{"formula": "La₃NTe₃", "sg": "C2/m, No. 12", "xc": "HSE06", "computed maximum bandgap in the neighbourhood of the Fermi energy [eV]": 1.761, "computed energy of the lowest unoccupied state relative to the highest occupied state [eV]": 1.761}
{"formula": "CsAuZnTe₂", "sg": "Cmme, No. 67", "xc": "r2SCAN50", "computed maximum bandgap in the neighbourhood of the Fermi energy [eV]": 4.413, "computed energy of the lowest unoccupied state relative to the highest occupied state [eV]": 4.413}
{"formula": "wurtzite-stannite MgCu₂SiSe₄", "xc": "AM05", "computed maximum bandgap in the neighbourhood of the Fermi energy [eV]": 0.913, "computed energy of the lowest unoccupied state relative to the highest occupied state [eV]": 0.913}
{"formula": "Rb₂OsF₂Cl₄", "sg": "C2/m, No. 12", "case": "neutral native Rb interstitial, 36-atom cell", "xc": "PBEsol", "computed maximum bandgap in the neighbourhood of the Fermi energy [eV]": 1.284, "computed energy of the lowest unoccupied state relative to the highest occupied state [eV]": 0.000}
{"formula": "CaZnPH", "sg": "R3̄m, No. 166", "case": "neutral H monovacancy, 32-atom cell", "xc": "PBEsol", "computed maximum bandgap in the neighbourhood of the Fermi energy [eV]": 0.389, "computed energy of the lowest unoccupied state relative to the highest occupied state [eV]": 0.022}
{"formula": "SnHfSi₂O₇", "sg": "C2, No. 5", "xc": "r2SCAN0", "computed maximum bandgap in the neighbourhood of the Fermi energy [eV]": 5.105, "computed energy of the lowest unoccupied state relative to the highest occupied state [eV]": 5.105}
{"formula": "KBr3", "sg": "R-3m", "case": "neutral Br vacancy (2-fold site), 32-atom cell", "xc": "PBEsol", "computed maximum bandgap in the neighbourhood of the Fermi energy [eV]": 2.042, "computed energy of the lowest unoccupied state relative to the highest occupied state [eV]": 0.000}
{"formula": "Ba₃ZrTi₂O₉", "sg": "Amm2, No. 38", "case": "neutral native Zr interstitial, 30-atom cell", "xc": "r2SCAN+rVV10", "remark": "doubtful: the moment doesn't fit the electron count, so bands are partly filled on this k-mesh", "computed maximum bandgap in the neighbourhood of the Fermi energy [eV]": 2.356, "computed energy of the lowest unoccupied state relative to the highest occupied state [eV]": 0.000}
{"formula": "PbMn₂I₆", "sg": "C2/m, No. 12", "case": "neutral Pb-on-I antisite defect (next to 1 Mn and 2 Pb), 36-atom cell", "xc": "LDA", "remark": "doubtful", "computed maximum bandgap in the neighbourhood of the Fermi energy [eV]": 0.452, "computed energy of the lowest unoccupied state relative to the highest occupied state [eV]": 0.452}
{"formula": "RbAuF₆", "sg": "R3̄, No. 148", "xc": "GW (G₀W₀@r2SCAN)", "computed maximum bandgap in the neighbourhood of the Fermi energy [eV]": 6.764, "computed energy of the lowest unoccupied state relative to the highest occupied state [eV]": 6.764}
{"formula": "Li₂TiTeO₆", "sg": "R3, No. 146", "xc": "HSE06", "computed maximum bandgap in the neighbourhood of the Fermi energy [eV]": 4.066, "computed energy of the lowest unoccupied state relative to the highest occupied state [eV]": 4.066, "expt.": "Li2TiTeO6 (Pnn2): band gap = 3.67 eV"}
{"formula": "antiperovskite Ca3SnO", "sg": "Pm-3m", "case": "Te substituting for Sn, 1 in 7", "xc": "HSE06", "computed maximum bandgap in the neighbourhood of the Fermi energy [eV]": 0.447, "computed energy of the lowest unoccupied state relative to the highest occupied state [eV]": 0.000}
{"formula": "chalcopyrite CuGaSe2", "sg": "I-42d", "case": "C substituting for Ga, 1 in 8", "xc": "HSE06", "computed maximum bandgap in the neighbourhood of the Fermi energy [eV]": 0.522, "computed energy of the lowest unoccupied state relative to the highest occupied state [eV]": 0.000, "expt.": "undoped CuGaSe2 (chalcopyrite, I-42d): band gap = 1.7 eV (direct)"}
{"formula": "Sr3CoC3N3", "sg": "P63/m", "xc": "HSE06", "computed maximum bandgap in the neighbourhood of the Fermi energy [eV]": 1.737, "computed energy of the lowest unoccupied state relative to the highest occupied state [eV]": 1.737}
{"formula": "Ca₂MgSe₃", "sg": "Immm, No. 71", "xc": "B1WC", "computed maximum bandgap in the neighbourhood of the Fermi energy [eV]": 3.233, "computed energy of the lowest unoccupied state relative to the highest occupied state [eV]": 3.233}
{"formula": "beta-MgMoO₄", "case": "Cr on the Mg site (site 1 of 2), 1 in 4", "xc": "r2SCAN0", "remark": "doubtful", "computed maximum bandgap in the neighbourhood of the Fermi energy [eV]": 2.946, "expt.": "MgMoO4 (C2/m): optical gap = 4.97 eV (the energy at which the edge's Urbach tails converge, from 100 to 500 K, by optical absorption, on a single crystal)"}
{"formula": "dreyerite (BiVO₄)", "case": "In on the Bi site, 1 in 8", "xc": "LDA+U", "computed maximum bandgap in the neighbourhood of the Fermi energy [eV]": 2.886, "computed energy of the lowest unoccupied state relative to the highest occupied state [eV]": 2.886}
{"formula": "Sr₄GeS₅", "sg": "I4, No. 79", "case": "neutral S monovacancy (5-fold site), 40-atom cell", "xc": "DD-RSH-CAM", "computed maximum bandgap in the neighbourhood of the Fermi energy [eV]": 2.105, "computed energy of the lowest unoccupied state relative to the highest occupied state [eV]": 2.105}
{"formula": "LiSc2RuO6", "sg": "P21/c", "xc": "HSE06", "remark": "not the ground state", "computed maximum bandgap in the neighbourhood of the Fermi energy [eV]": 2.038, "computed energy of the lowest unoccupied state relative to the highest occupied state [eV]": 2.038, "largest atomic spin magnetic moment [μB]": 1.839}
{"formula": "Ga₆PSb₅", "sg": "Pmm2, No. 25", "xc": "HSE06", "computed maximum bandgap in the neighbourhood of the Fermi energy [eV]": 0.700, "computed energy of the lowest unoccupied state relative to the highest occupied state [eV]": 0.700}
{"formula": "GaPSSe₃", "sg": "P1, No. 1", "xc": "r2SCAN0", "computed maximum bandgap in the neighbourhood of the Fermi energy [eV]": 3.568, "computed energy of the lowest unoccupied state relative to the highest occupied state [eV]": 3.568}
{"formula": "RbCrC2O6", "sg": "R-3", "case": "neutral C interstitial, 40-atom cell", "xc": "HSE06", "computed maximum bandgap in the neighbourhood of the Fermi energy [eV]": 3.559, "computed energy of the lowest unoccupied state relative to the highest occupied state [eV]": 3.559, "net spin magnetic moment per cell [μB]": 12, "largest atomic spin magnetic moment [μB]": 2.613}
{"formula": "ScIn₃GaN₅", "sg": "Imm2, No. 44", "case": "Al on the In site (site 1 of 3), 1 in 15", "xc": "vdW-DF2", "computed maximum bandgap in the neighbourhood of the Fermi energy [eV]": 0.534, "computed energy of the lowest unoccupied state relative to the highest occupied state [eV]": 0.534}
{"formula": "Ag₂HgSe₂", "sg": "P1̄, No. 2", "case": "Au on the Ag site, 1 in 14", "xc": "DD-PBE0", "computed maximum bandgap in the neighbourhood of the Fermi energy [eV]": 1.316, "computed energy of the lowest unoccupied state relative to the highest occupied state [eV]": 1.316}
{"formula": "cubic CaF₂", "case": "Cu on the Ca site, 1 in 8", "xc": "GW (G₀W₀@r2SCAN)", "computed maximum bandgap in the neighbourhood of the Fermi energy [eV]": 6.126, "computed energy of the lowest unoccupied state relative to the highest occupied state [eV]": 6.126, "expt.": "undoped CaF2 (Fm-3m): band gap = 12.0 eV"}
{"formula": "LiInPb2O6", "sg": "R3", "xc": "DD-r2SCANH", "computed maximum bandgap in the neighbourhood of the Fermi energy [eV]": 2.023, "computed energy of the lowest unoccupied state relative to the highest occupied state [eV]": 2.023}
{"formula": "SrVZnF₆", "sg": "P312, No. 149", "case": "neutral Cu at an interstitial site, 27-atom cell", "xc": "HSE06", "computed maximum bandgap in the neighbourhood of the Fermi energy [eV]": 1.901, "net spin magnetic moment per cell [μB]": 8, "largest atomic spin magnetic moment [μB]": 2.381}
{"formula": "ordered Mg₀.₇₅Cd₀.₂₅O", "sg": "Pmn2₁, No. 31", "xc": "DD-PBE0", "computed maximum bandgap in the neighbourhood of the Fermi energy [eV]": 4.932, "computed energy of the lowest unoccupied state relative to the highest occupied state [eV]": 4.932}
{"formula": "ScIn2N3", "sg": "Immm", "case": "neutral In vacancy, 30-atom cell", "xc": "HSE06", "remark": "doubtful: the moment doesn't fit the electron count, so bands are partly filled on this k-mesh", "computed maximum bandgap in the neighbourhood of the Fermi energy [eV]": 1.208, "computed energy of the lowest unoccupied state relative to the highest occupied state [eV]": 0.000, "net spin magnetic moment per cell [μB]": 2.75, "largest atomic spin magnetic moment [μB]": 0.525}
{"formula": "ordered GaAs₀.₈Sb₀.₂", "sg": "I4̄, No. 82", "case": "Pb on the Ga site (next to 4 As), 1 in 20", "xc": "r²SCAN", "computed maximum bandgap in the neighbourhood of the Fermi energy [eV]": 0.448, "computed energy of the lowest unoccupied state relative to the highest occupied state [eV]": 0.000}
{"formula": "monoclinic LiBaPO₄", "case": "As on the P site, 1 in 6", "xc": "HSE06", "computed maximum bandgap in the neighbourhood of the Fermi energy [eV]": 6.194, "computed energy of the lowest unoccupied state relative to the highest occupied state [eV]": 6.194}
{"formula": "trirutile MgTa₂O₆", "case": "Pb on the Mg site, 1 in 4", "xc": "PBEsol", "computed maximum bandgap in the neighbourhood of the Fermi energy [eV]": 1.296, "computed energy of the lowest unoccupied state relative to the highest occupied state [eV]": 1.296, "expt.": "undoped MgTa2O6 (P42/mnm): band gap = 4.28 eV (absorption edge in optical transmission)"}